Computed values

Crystal & Symmetry & Method & Result & measured \\
\hline
Ta & #229 & optB86b-vdW & computed band gap 0.00 eV & band gap = 0 eV (a metal, no gap) \\
AlCsTe$_{2}$ & #15 & DFT-r2SCAN & volume 42.1 Å³ per atom & - \\